DFT results

## NdPbSb3 [Aem2, No. 39]
r2SCAN+rVV10 results
remark: 4f moments left out
magnetic moment per atom: 0.00 Bohr magnetons per atom

## calcium selenogallate (CaGa2Se4) [I422, No. 97]
r2SCAN+rVV10 results
ΔE_f: -1.14 eV/atom

## KRhO2 [R-3m, No. 166]
r2SCAN results
density: 5.75 g/cm3
E_coh: 4.27 eV/atom

## UGe2 [Cmmm]
r2SCAN results
magnetic moment per atom: 0.00 Bohr magnetons per atom
experiment: net moment = 0.467 μB/atom (roughly, by magnetisation measurements)

## ScMn6Ge6 [Immm, No. 71]
r2SCAN results
density: 7.32 g/cm3
E_coh: 3.86 eV/atom
density of states at the Fermi level: 0.398 per eV per atom

## Cs2CoSiO5 [Aem2, No. 39]
r2SCAN results
cell volume per atom: 19.9 Å³/atom

## TiMn2Pt [F-43m, No. 216]
r2SCAN results
cell volume per atom: 15.2 Å³/atom

## caesium bismuth bromide (Cs3Bi2Br9) [P-3m1, No. 164]
HSE06 results
calculated electronic band gap: 3.13 eV
experiment: optical gap = 2.58 eV (layered vacancy-ordered triple perovskite, powder, 300 K, diffuse reflectance)

## K5Th2F13 [Amm2]
r2SCAN results
ΔE_f: -3.78 eV/atom

## Li2TcCl6 [Cmmm, No. 65]
r2SCAN+rVV10 results
largest local moment: 2.16 μ_B
saturation magnetic polarisation J_s: 0.18 T
modulus of the electron spin polarization P(E_F): 97 %
E(lowest non-FM order) − E(FM): 0.0 meV per magnetic atom

## CoNiBe2 [P4/mmm, No. 123]
r2SCAN results
density: 6.58 g/cm3
energy above the lowest-energy combination of other phases: 6 meV atom⁻¹
E_coh: 4.59 eV/atom
density of states at the Fermi level: 0.42 per eV per atom

## KLiGeF6 [F-43m, No. 216]
r2SCAN results
magnetic moment per atom: 0.00 Bohr magnetons per atom

## Cu2SeS3 [P2_1/m, No. 11]
HSE06 results
calculated electronic band gap: 0.00 eV

## GdTi3Te6 [C2/m, No. 12]
r2SCAN+rVV10 results
ΔE_f: -1.02 eV/atom

## hexagonal titanium diboride, treated as non-magnetic
r2SCAN results
cell volume per atom: 8.5 Å³/atom
experiment: TiB2 (P6/mmm): volume = 8.59 Å³/atom (diffraction)

## ThCoNi4 [Cmmm, No. 65]
r2SCAN results
largest local moment: 1.66 μ_B
saturation magnetic polarisation J_s: 0.35 T
modulus of the electron spin polarization P(E_F): 45 %
E(lowest non-FM order) − E(FM): 25 meV per magnetic atom